O1 Ti1 Zr3 in Pm-3m | MACE-MPA-0 (machine-learned potential) | polycrystalline longitudinal sound velocity 5.432 km s⁻¹ | aggregate shear-wave velocity V_S 2.700 km s⁻¹ | elastic Debye temperature θ_D 344.9 K
Hf1 Pd8 in I4/mmm | PBEsol | average volume per atom 15.0 Å3/atom
corundum-type Mg4Ta2O9 in P-3c1, at 6 GPa | HSE06 | a-axis lattice constant 5.100 Å | cell parameter along the c axis 13.85 Å | density ρ 6.422 g/cc | ⟨d_NN⟩ 1.947 Å | minimum first-shell coordination distance d_min of O 1.890 Å | largest O–ligand distance in the first coordination shell 2.162 Å; vs observed: Mg4Ta2O9 (P-3c1) at ambient pressure: a = 5.161, c = 14.043 Å
AgNi8In3 in R3m, on the lattice of AgCu8In3 | BEEF-vdW | theoretical band-gap energy 0.00 eV
Ge3 Ta5 Ti1 in R3, (0001) biaxial strain, ε = -0.8% | HISS | theoretical band-gap energy 0.00 eV
TaNbZr2Se6Te2 in P3m1 | HSE06 | theoretical band-gap energy 0.00 eV
C10H10Cl2HgN6O2 in P-1, at 0.5 GPa | HSE06+D3 | largest N–ligand distance in the first coordination shell 1.330 Å | volume strain ε_V -3.836 %
Ti8 W1 in I4/mmm, lattice parameters set to V8W values | HSE06 | theoretical band-gap energy 0.00 eV